Benchmark for SrC4H4O6·H2O (P21)

Volume: calculated: r2SCAN+rVV10 9.81 Å³/atom | lab: 10.15 Å³/atom (298 K, diffraction)